Computed values

Within hybrid DFT (HSE06), a two-dimensional (2D) nanosheet of HfSeTe is found to have a calculated direct gap E_g,dir of 1.217 eV.
NaCl-type SnSe was studied in DFT (LDA), where its volume equals 25.7 Å^3/atom. As measured, SnSe (Fm-3m) has a volume of 27.27 Å³/atom (diffraction).
orthorhombic TaNb2N3 (space group #38) was studied in r²SCAN+rVV10, where its density of states N(E) averaged over approximately E_F ± 0.2 eV equals 0.057 states/eV per atom.
cubic spinel CdCr2O4 ((001)-layered antiferromagnetic order) was studied in DFT-PBEsol, where its maximum site-projected spin moment equals 2.740 Bohr magnetons and its ΔE vs. ferromagnetic start equals -12.94 meV per Cr atom.
orthorhombic NiAl2 (space group #71) (biaxially strained by -0.8% in the (001) plane) was studied in DFT-PBE, where its cell length a equals 3.134 angstrom, its b equals 3.185 angstrom, its unit-cell parameter c equals 8.066 angstrom, its D_calc equals 4.648 g/cm3, its average nearest-neighbor distance ⟨d_NN⟩ equals 2.551 angstrom and its minimum first-shell distance around Ni equals 2.570 angstrom.
Cd3S2Se (space group C2/m) was studied in DFT-PBE, where its calculated E_gap equals 0.19 eV.
orthorhombic FePtB (space group #69) (in the FeCoB lattice) was studied in PW91, where its magnetization M equals 0.51 μB/atom.
trigonal InGaAs2 (space group #156) (in the InGaSb2 lattice) was studied in DFT-PBEsol, where its average nearest-neighbor distance ⟨d_NN⟩ equals 2.688 angstrom and its average nearest-neighbor distance at the 4-coordinate As site equals 2.738 angstrom.
Within PET-OMat-S (machine-learned potential), tetragonal Fe3Ni2 (space group #123) (biaxially strained by +2.4% in the (001) plane) is found to have a strain-induced change in total energy of 7.812 meV per atom and a direction-averaged in-plane stress σ_ip (positive for tension) of 4.282 GPa.
Within PBEsol+D3(BJ), orthorhombic BiSbTe3 (space group #71) is found to have a density of states N(E) averaged over approximately E_F ± 0.2 eV of 0.660 states/eV per atom.
TiN was studied in DFT-PBE, where its volume equals 9.6 Å^3/atom. In the lab, it shows a volume of 9.49 Å³/atom (diffraction).
Within PBE+D3(BJ), LiMo3Se6 (space group P-3m1) is found to have a density of states N(E) averaged over approximately E_F ± 0.2 eV of 0.536 states/eV per atom.
γ′-Fe4C (uniaxial strain ∥ [110]: +2.4%) was studied in AM05, where its magnetization M equals 1.61 μB/atom.
β-Li3PO4 (uniaxial strain ∥ [001]: +2.4%) was studied in MACE-MPA-0 (machine-learned potential), where its volume equals 10.3 Å^3/atom. As measured, unstrained Li3PO4 (Pmn21) has a volume of 9.72 Å³/atom (diffraction).
Within DFT-PBE, tetragonal Lu2Mn5Ga9 (space group #139) is found to have a maximum site-projected spin moment of 3.180 Bohr magnetons.
Within DFT-PBEsol, monoclinic SiGe3O8 (space group #5) (uniaxial strain ∥ [100]: +3%) is found to have a calculated E_gap of 3.72 eV.
Within PBE+D3, monoclinic Bi4PO4Br (space group #12) is found to have a lowest Γ-point phonon frequency excluding acoustic modes (imaginary reported as negative) of -37.16 cm^-1.
monoclinic MgH4O2Cl2 (space group #12) (under +1.12% shear between [001] and [010]) was studied in DFT-PBE, where its static dielectric constant κ equals 5.4.
Within hybrid DFT (HSE06), Zr3TiO8 (space group I-42m) is found to have a calculated E_gap of 5.02 eV.
trigonal GaAlNP (space group #156) (biaxially strained by +0.8% in the (0001) plane) was studied in DFT (r2SCAN), where its volume equals 15.5 Å^3/atom.
Within DFT (r2SCAN), trigonal Mg6Se5Te (space group #156) is found to have a harmonic mean of the directional hole effective masses of 0.549 m_0, an arithmetic mean of the Voigt and Reuss shear moduli of 16.46 GPa, an E_VRH of 44.19 GPa, an elastic tensor component C11 of 70.86 GPa and an elastic tensor component C12 of 38.28 GPa.
Within DFT (LDA), NiAs-type TiSb is found to have a density of states N(E) averaged over approximately E_F ± 0.2 eV of 0.891 states/eV per atom and an average Fermi velocity of 2.533 10⁵ m/s.
Within DFT-PBEsol, orthorhombic Ga3PAsSb (space group #44) (uniaxial strain ∥ [001]: -1.2%) (remark: doubtful: the gap is so narrow that the bands may be inverted) is found to have a CBM effective mass of 0.03 m_0.
Within DFT-PBEsol, trigonal Al5BN6 (space group #156) (under 5 GPa) is found to have a volume of 9.5 Å^3/atom.